Simulation summary

Within HSE, AgAsF6Rb2 (Fm-3m) is found to have a theoretical minimum vertical band gap of 4.693 eV.

Within SevenNet-0 (machine-learned potential), GeHfN2O (I4mm) is found to have a frequency of the lowest Γ-point optical mode (negative values denote imaginary frequencies) of 152.7 cm^-1.

Within MACE-MPA-0 (machine-learned potential), CsNa2O6RbTiZr (Amm2) is found to have a B0 of 42 GPa.

I2O6RbTl (Pm) was studied in HSE, where its average nearest-neighbor distance at the 12-coordinate Tl site equals 3.301 Å.

lanthanum aluminum germanide (P-6m2) was studied in DFT-LDA, where its cell volume per atom equals 22.3 Å³/atom. In the lab, LaAlGe (I41md) shows a volume of 23.23 Å³/atom (diffraction).

germanium carbide (R-3m) (biaxial ε∥ = -1.5%, (0001) plane) was studied in GGA-PBEsol (remark: without LO-TO splitting), where its top zone-centre optical mode equals 967 cm^-1.

AlGa2In2P5 (Imm2) was studied in GGA-PBEsol (remark: doubtful), where its mean high-frequency relative permittivity equals 10.42, its lattice thermal conductivity (κxx + κyy + κzz)/3 at 300 K equals 24.64 W/(m·K), its mean κ_lat of the monoisotopic crystal at T = 300 K equals 24.91 W/(m·K) and its n∞ (orientational average) equals 3.228.

Within GGA-PBEsol, Ag4Hg (Immm) is found to have a mean density of states in a window of roughly ±0.2 eV centred on EF of 0.269 states/eV per atom.

Within GGA-PBEsol, molybdenum diboride (P6_3/mmc) (fixed CrB2 cell) (remark: without LO-TO splitting) is found to have a top zone-centre optical mode of 1091 cm^-1.

BaWSe4 (I41/amd) (+1% biaxial strain in the (001) plane) was studied in r²SCAN, where its mean high-frequency relative permittivity equals 4.903 and its n∞ (orientational average) equals 2.214.

TiSe2 (P63mc) was studied in DFT-LDA, where its mean density of states in a window of roughly ±0.2 eV centred on EF equals 0.363 states/eV per atom.

Within GGA-PBEsol, ferroelectric LiTaO3 (R3c) is found to have an E_f of -2.76 eV per atom. In experiments on LiTaO3 (R3c), the formation enthalpy is -1416 kJ/mol (rhombohedral, powder, 298 K, oxide melt solution calorimetry with thermochemical cycle).

Be2Sn2PAs3 (C2) (+3% biaxial strain in the (001) plane) was studied in GGA-PBEsol, where its theoretical bandgap equals 0.50 eV.

Within HSE, Mg6OSe5 (P31m) (remark: doubtful) is found to have a hole conductivity effective mass (directional harmonic mean) of 0.644 m₀.

Within GGA-PBEsol, CdHOF (Pmn21) is found to have an E_f of -1.54 eV per atom.

Al2InP3 (P6_322) (under biaxial strain of -3.6% in the (10-10) plane, other dimensions fixed) was studied in GGA-PBEsol (remark: doubtful), where its frequency of the lowest Γ-point optical mode (negative values denote imaginary frequencies) equals 74.03 cm^-1.